MgTe (magnesium telluride) [#216], +1.2% uniaxial strain along [110] by r2SCAN meta-GGA => theoretical bandgap energy 3.1 eV [experiment: unstrained MgTe (F-43m): band gap = 3.5 eV (quoted in the Experimental column of Table 1)]
cubic antiperovskite Mg3NSb, on the lattice of Mg3NBi by DFT-LDA => theoretical bandgap energy 0.6 eV [experiment: Mg3NSb (Pm-3m): smallest direct gap = 1.3 eV (film, 295 K, optical absorption onset)]
BiLiO6Sc2 [#146], at 8 GPa by LDA (VWN) => theoretical bandgap energy 2.2 eV
Ga2NbTi [#123] by r2SCAN-L => theoretical bandgap energy 0.0 eV
Ag2AuZr [#119] by HSE12s => theoretical bandgap energy 0.0 eV
Al2GaN4Sc [#111], +1.5% biaxial strain in the (001) plane by HSE06 hybrid DFT => theoretical bandgap energy 4.2 eV
CdHfN2 [R-3m] by HSE06 hybrid DFT => theoretical bandgap energy 2.8 eV
N3PZn2 [#36], +1% uniaxial strain along [100] by HSE06 hybrid DFT => theoretical bandgap energy 4.2 eV [experiment: unstrained N3PZn2 (Cmc21): band gap = 3.8 eV (powder, 295 K, diffuse reflectance)]